Simulation summary

Nb1 Pd1 Si1 [P63/mmc]
functional: DFT (PBEsol)
computed VBM–CBM gap: 0.00 eV

C3 Hf1 Nb1 Ta1 [P3m1], (11-20) biaxial strain, ε_∥ = +2.4%, ε_⊥ = 0
functional: HSE06 hybrid DFT
average DOS within approximately ±0.2 eV of the Fermi level: 0.229 states/eV per atom

Cr1 Rh2 Sn1 [I4/mmm], [110] axis strained uniaxially by +2%
functional: HSE06 hybrid DFT
computed VBM–CBM gap: 0.00 eV

C2 Hf1 Nb1 Ta1 [Imm2], ε_biax = -2% in the (001) plane
functional: HSE06 hybrid DFT
computed VBM–CBM gap: 0.00 eV

CaNi2InZn2 [P-3m1], on the lattice of CaNi2AgZn2
functional: MACE-MPA-0 (machine-learned potential)
remark: without LO-TO splitting
top zone-centre optical mode: 206 1/cm

Mo2 Nb4 Ta3 [P-3m1]
functional: MACE-MPA-0 (machine-learned potential)
wavenumber of the lowest-lying optical phonon at the Brillouin zone centre (negative if imaginary): 83.01 1/cm

O9 Sr3 Ti2 Zr1 [P-3m1]
functional: MACE-MPA-0 (machine-learned potential)
bulk modulus: 161 GPa

LaNi2Si2 [I4/mmm]
functional: PBEsol+DMFT
largest screened d-shell local moment in the paramagnetic phase: 0.086 μB
maximum short-time (τ = 0) d-shell moment: 0.996 μB
mass enhancement factor: 1.207

Na2InAlSe4 [I-4], on the lattice of Ag2InAlSe4
functional: r2SCAN meta-GGA
wavenumber of the lowest-lying optical phonon at the Brillouin zone centre (negative if imaginary): 28.68 1/cm

Ag1 Al3 Cu2 S6 [C2]
functional: DFT (PBEsol)
remark: doubtful
low-frequency dielectric constant: 8.8

Bi1 Cu2 La1 O2 Se2 [P4mm]
functional: MS-B86bl
computed VBM–CBM gap: 0.24 eV

Mo6 Ti1 W4 Zr1 [C2/m]
functional: r2SCAN meta-GGA
density: 12.45 g cm⁻³
average nearest-neighbor distance ⟨d_NN⟩: 2.721 Å
cell length a: 9.033 Å
lattice parameter b: 6.346 Å
cell parameter along the c axis: 7.119 Å
∠(a, c) of the conventional cell: 108.5 °

Sc2InAl2N5 [C2/m], -1% biaxial strain in the (001) plane
functional: r2SCAN meta-GGA
wavenumber of the lowest-lying optical phonon at the Brillouin zone centre (negative if imaginary): 171.0 1/cm
ε_∞ (isotropic average): 7.006
directionally averaged long-wavelength refractive index: 2.647

Al2 Mg1 Te4 [I422]
functional: WC
remark: doubtful: it includes the strain energy of another functional's geometry
heat of formation: -0.40 eV atom⁻¹

Cu3AsSe3S [R3m], at 4 GPa
functional: DFT (PBEsol)
remark: without LO-TO splitting
top zone-centre optical mode: 337 1/cm

Al3 Co1 Cu1 Ni1 [P3m1], ε_biax = -1.6% in the (11-20) plane
functional: DFT (PBEsol)
total EPC strength λ: 0.203
electron mean free path λ (300 K): 18.02 nm

Li2Mg2AlGaO6 [C2]
functional: MACE-MPA-0 (machine-learned potential)
G_H: 106.7 GPa
E_VRH: 257.7 GPa
Poisson's ratio (Voigt–Reuss–Hill average): 0.208
aggregate compressional wave velocity V_P: 8.549 km s⁻¹
shear sound speed (polycrystalline): 5.191 km s⁻¹
Θ_D (elastic): 823.4 K

Cu1 Ni2 Ta1 [I4/mmm]
functional: DFT (PBEsol)
heat of formation: -0.22 eV atom⁻¹

Mo5 Ta1 [P2/m]
functional: DFT (PBEsol)
remark: doubtful: it relaxed to a cell whose proportions differ from the given one's by over 8%; without LO-TO splitting
top zone-centre optical mode: 271 1/cm

Br6 In1 Rh1 [C2]
functional: PET-OMat-S+D3(BJ) (machine-learned potential)
remark: without LO-TO splitting
top zone-centre optical mode: 252 1/cm

Cu1 Hf1 Ru1 Si2 [I-4m2], ε_biax = +2.25% in the (001) plane
functional: r2SCAN meta-GGA
cell length a: 3.829 Å
cell parameter along the c axis: 10.12 Å
density: 8.934 g cm⁻³
average nearest-neighbor distance ⟨d_NN⟩: 2.448 Å
minimum first-shell distance around Hf: 2.939 Å
longest Hf bond length in the first coordination shell: 3.173 Å

2H-WSe2 [P63/mmc], [11-20] axis strained uniaxially by +3%
functional: r2SCAN+rVV10
volume per atom: 21.1 Å³/atom
observed: unstrained WSe2 (P63/mmc): volume = 20.15 Å³/atom (diffraction)

F2 H1 K3 [P-3m1]
functional: DFT (PBEsol)
computed VBM–CBM gap: 3.38 eV

Cl4 Cs1 O1 Ta1 [C2]
functional: r2SCAN+D3(BJ)-ATM
ε_∞ (isotropic average): 3.304
directionally averaged long-wavelength refractive index: 1.818

Cu5Sb [C2/m]
functional: r2SCAN meta-GGA
bulk modulus: 127 GPa

Ag2 Cu1 Ta1 Te4 [P-42m]
functional: vdW-DF2
Θ_D (elastic): 126.3 K

Bi2 Mg2 Sr1 [I4/mmm]
functional: HSE06 hybrid DFT
computed E_g (direct): 0.527 eV
optical transition energy (median): 3.209 eV

Rb2Ra2S3 [C2/m]
functional: DFT (PBEsol)
G_H: 8.65 GPa
E_VRH: 22.75 GPa
highest zone-center phonon frequency of the computed cell: 208.1 1/cm
Poisson's ratio (Voigt–Reuss–Hill average): 0.316
aggregate compressional wave velocity V_P: 2.806 km s⁻¹
shear sound speed (polycrystalline): 1.456 km s⁻¹

Be1 Bi2 Cs2 K2 [R3m]
functional: HSE06 hybrid DFT
highest zone-center phonon frequency of the computed cell: 652.4 1/cm
mixing enthalpy with respect to R-3m Cs4BeBi2 and R-3m K4BeBi2: 16.45 meV per atom

Al2 Ba1 O4 [Ama2]
functional: HSE06 hybrid DFT
volume per atom: 14.9 Å³/atom
observed: Al2 Ba1 O4 (P6322): volume = 14.88 Å³/atom (diffraction)

B2 Ca1 Ru3 [P6/mmm]
functional: SCAN
remark: doubtful: it includes the strain energy of another functional's geometry
heat of formation: -0.26 eV atom⁻¹

Al4 As4 In1 Sb1 [R3m]
functional: rev-vdW-DF2
remark: doubtful: it includes the strain energy of another functional's geometry
heat of formation: -0.35 eV atom⁻¹